| crystal | symmetry | case | lab value | method | remark | volume [Å³/atom] |
|---|---|---|---|---|---|---|
| CdP2 | I4122 | - | CdP2 (Pna21): volume 23.07 Å³/atom (diffraction) | PBE | - | 23.1 |
| ordered Ge0.25Si0.75O2 | R3m | - | - | rigid-ion Morse (force field) | - | 17.9 |
| SnSi4C5 | R3m | +1.5% uniaxial strain along [11-20] | - | PET-OMat-S (machine-learned potential) | - | 11.7 |
| LiNiO2 | P4/mmm | - | - | PBEsol | doubtful | 7.8 |
| Al2Ga2PAs3 | R3m | - | - | LDA | - | 21.7 |
| Ta2Nb3P5 | C2/m | - | - | PBEsol | - | 15.9 |
| Cu2Te | Fm-3m | - | - | RPBE | - | 20.4 |
| TaWSe2Te2 | P-6m2 | 6 GPa | - | rev-vdW-DF2 | - | 21.3 |